DFT results

BaCF (C2/m, monoclinic) was studied in r2SCAN, where its volume equals 21 Å³/atom. MgZnTe2 (P-31m) was studied in WC (remark: doubtful: it includes the strain energy of another functional's geometry), where its energy of mixing from MgTe and ZnTe in the P63/mmc structure equals 28.04 meV/atom. Within r2SCAN+D3(BJ)-ATM, Bi2CaSrO6 (R3, rhombohedral) is found to have a mean electronic relative permittivity of 4.575, a long-wavelength refractive index (mean over directions) of 2.139 and a birefringence (extraordinary less ordinary index) of 0.025. Within r2SCAN, Al3As2Sb (Imm2, orthorhombic) (+3% (010) biaxial strain) is found to have a lattice constant a of 4.257 Å, a lattice constant b of 12.21 Å, a lattice constant c of 6.015 Å, a density of 3.745 g/cm³, a mean distance to the nearest neighbour of 2.518 Å and a shortest distance from Sb to its first shell of neighbours of 2.680 Å. LiKTe (Pnma, orthorhombic) was studied in r2SCAN, where its energy of formation equals -1.2 eV/atom. Within r2SCAN, Cu4InY3O8 (R-3m, rhombohedral) is found to have an energy of formation of -2.3 eV/atom. Within HSE06, SrCoF6 (R-3m) (+2.25% uniaxial strain along [1-100], other dimensions held) (remark: doubtful: a missing or small moment may come from starting with too little spin, or none) is found to have a computed band gap of 3.1 eV. Pd2Cl5F3 (Cm, monoclinic) (-1.2% (001) biaxial strain) was studied in r2SCAN, where its volume equals 19 Å³/atom. Sc2GeTe (R-3m, rhombohedral) was studied in PET-OMat-S (machine-learned potential), where its elastic Debye temperature equals 312.4 K. Within PBEsol, Ga3InN4 (P-4m2, tetragonal) is found to have a computed band gap of 0.9 eV. As measured, Ga3InN4 (alloy, P63mc) has a band gap of 2.55 eV (film, 105 nm, 295 K, optical transmission). Within r2SCAN, GaInN2 (R-3m, rhombohedral) (+0.8% (10-10) biaxial strain) is found to have a lattice constant a of 3.135 Å, a lattice constant c of 15.60 Å, a density of 7.919 g/cm³, a mean distance to the nearest neighbour of 2.174 Å, a shortest distance from In to its first shell of neighbours of 2.306 Å and a longest distance from In to its first shell of neighbours of 2.306 Å. Within HSE06, TaLuO4 (P2/c, monoclinic) is found to have a lowest optical phonon at the zone centre (negative if imaginary) of 84.43 cm⁻¹.